DFT results

QSGW with the vertex predicts that rutile stannic oxide (P4_2/mnm) has a fundamental gap from vertex-corrected quasiparticle self-consistent GW of 4.19 eV and a vertex-corrected QSGW direct band gap of 4.19 eV. When it is measured, the band gap is 3.8 eV (rutile, powder, UV-vis-NIR diffuse reflectance) and the band gap is 3.7 eV (rutile). QSGW with the vertex predicts that Ca3Al2N4 (C2/c) has a fundamental gap from vertex-corrected quasiparticle self-consistent GW of 5.08 eV and a vertex-corrected QSGW direct band gap of 5.08 eV.